According to DFT-PBE, ordered Ga0.5Al0.5P in P3m1 (+1.2% (11-20) biaxial strain) has a lattice constant a of 3.912 Å, a lattice constant c of 6.466 Å, a density of 3.103 g/cm³, a mean distance to the nearest neighbour of 2.389 Å, a shortest distance from Al to its first shell of neighbours of 2.386 Å and a longest distance from Al to its first shell of neighbours of 2.414 Å. According to DFT-PBE, ordered PbTe0.75Se0.25 in Pm-3m (under uniaxial strain of +2% in the [110] direction) has an energy relative to the unstrained cell of 2.019 meV/atom and a uniaxial stress, positive in tension of 0.964 GPa. At the DFT-PBEsol level, MoCo3GeSi3 in R3 (under an applied pressure of 2 GPa) shows a volume of 12 Å³ per atom. According to DFT-PBE, L21 Co2FeAl has a lattice constant a of 5.697 Å, a density of 7.211 g/cm³ and a mean distance to the nearest neighbour of 2.467 Å. When Co2FeAl (Fm-3m) is measured, a = 5.73 Å (Heusler). According to DFT-PBE, ordered Hf0.25Zr0.75Se2 in C222 has a formation energy of -1.2 eV per atom. According to DFT (LDA), In2S3 in I41/amd (-0.5% (001) biaxial strain) has an electron effective mass of 0.15 electron masses. According to PBEsol+D3(BJ), CdZnAsI in P3m1 has a computed band gap of 0.4 eV. At the SevenNet-0 (machine-learned potential) level, La6ZnInC2 in P4/mmm (remark: without LO-TO splitting) shows a highest zone-center phonon of 362 cm⁻¹. According to MACE-MPA-0 (machine-learned potential), WAl5 in P6322 has a formation energy of -0.2 eV per atom. At the DFT (LDA) level, Ce2RuInO6 in P4/mmm (remark: doubtful) shows a density of states within about 0.2 eV of the Fermi level of 1.721 states/eV per atom, a spin polarisation near the Fermi level of 82.79 % and a largest spin moment on one atom of 0.935 μB. At the SevenNet-l3i5 (machine-learned potential) level, K2NiF4-type Sr2ZrO4 (uniaxial strain ∥ [110]: +1%, transverse dimensions constant) shows an energy relative to the unstrained cell of 0.944 meV/atom and a uniaxial stress, positive in tension of 1.878 GPa. According to DFT-PBEsol, 1T-PdTe2 (under +1.12% shear between [1-100] and [0001]) has a lowest optical phonon at the zone centre (negative if imaginary) of 75.04 cm⁻¹. At the r2SCAN+rVV10 level, Ru2NiAl3 in Pmmm (under uniaxial strain of +1.5% in the [100] direction) shows a volume of 13 Å³ per atom. According to DFT-PBEsol, TiGeO4 in Cmmm (under an applied pressure of 7.5 GPa) (remark: doubtful) has a mean electronic relative permittivity of 5.880. At the SevenNet-0 (machine-learned potential) level, CuAlTe2 in Amm2 (remark: doubtful: it includes the strain energy of another functional's geometry) shows a formation energy of -0.1 eV per atom. According to rev-vdW-DF2, YAl2BN4 in P3m1 has a computed band gap of 0.0 eV. According to PET-OMAD-S (machine-learned potential), ScGaN2 in Fd-3m has a formation energy of -1.1 eV per atom. According to DFT-PBE, AlN in Fm-3m has a bulk modulus of 254 GPa. Experimentally, AlN (Fm-3m) has a bulk modulus of 304 GPa (shock compression equation of state). At the DFT-PBE level, Sn2HgSeTe2 in P-3m1 (-1% biaxial strain in the (0001) plane) shows a density of states within about 0.2 eV of the Fermi level of 0.414 states/eV per atom and a mean in-plane stress, positive in tension of -0.494 GPa. At the DFT-PBEsol level, RhCo3Pt in R3m (-0.8% (0001) biaxial strain) shows a lattice constant a of 2.591 Å, a lattice constant c of 31.29 Å, a density of 13.00 g/cm³, a mean distance to the nearest neighbour of 2.485 Å, a shortest distance from Co to its first shell of neighbours of 2.421 Å and a longest distance from Co to its first shell of neighbours of 2.628 Å. At the PBE+U level, Na5VO5 in C2/c shows a computed gap between filled and empty bands at the mesh's k-points, which can be wider than the band gap (0 if under 0.1 eV) of 2.47 eV. According to PET-OMat-S (machine-learned potential), PdSn4 in Ccce has a volume of 25 Å³ per atom. Measurements on PdSn4 (Ccce) find a volume of 23.55 Å³/atom (diffraction). At the MACE-MPA-0 (machine-learned potential) level, Y2GeSiO7 in Cm shows a volume of 14 Å³ per atom. At the SevenNet-0 (machine-learned potential) level, Pd3Bi2S2 in R-3m shows a volume of 22 Å³ per atom. At the DFT (LDA) level, half-Heusler LaPtBi in F-43m shows a density of 11.41 g/cm³, a mean distance to the nearest neighbour of 2.950 Å, a lattice constant a of 6.812 Å and a mean distance from the La site to its 4 nearest neighbours of 2.950 Å. As measured, it has a = 6.83 Å. According to DFT-PBE, TiMn2 Laves phase (+2.4% biaxial strain in (0001), no Poisson relaxation) has a density of states within about 0.4 eV of the Fermi level of 1.280 states/eV per atom, a spin polarisation near the Fermi level of 19.37 %, a largest spin moment on one atom of 0.819 μB, an energy relative to the unstrained cell of 19.46 meV/atom and a mean in-plane stress, positive in tension of 9.951 GPa. At the DFT (r2SCAN) level, WTi3O8 in C2/m (-1% (001) biaxial strain) (remark: doubtful: the average over energy may be far from the value at the Fermi level itself, and can even change the other way) shows a density of states within about 0.4 eV of the Fermi level of 0.389 states/eV per atom and a spin polarisation near the Fermi level of 52.48 %. At the DFT (r2SCAN) level, HfGeSi2O8 in Pmmm (under an applied pressure of 5 GPa) shows a lattice constant a of 2.845 Å, a lattice constant b of 6.253 Å, a lattice constant c of 6.262 Å, a density of 6.488 g/cm³, a mean distance to the nearest neighbour of 1.829 Å and a shortest distance from O to its first shell of neighbours of 1.784 Å. At the DFT (r2SCAN) level, RuTaO4 in Cmmm (remark: doubtful: it includes the strain energy of another functional's geometry) shows a formation energy of -2.2 eV per atom. At the DFT-PBEsol level, ordered Sc0.5In0.5N in P3m1 (-0.75% (0001) biaxial strain) shows a volume of 15 Å³ per atom. According to PBE+U, Pb4Ni2W2O13 in Imm2 has a largest spin moment on one atom of 1.800 μB. According to DFT-PBE, a sheet of GeBi2Te4 (+2% biaxial strain in its plane) (remark: doubtful) has an ionization energy of 5.4 eV.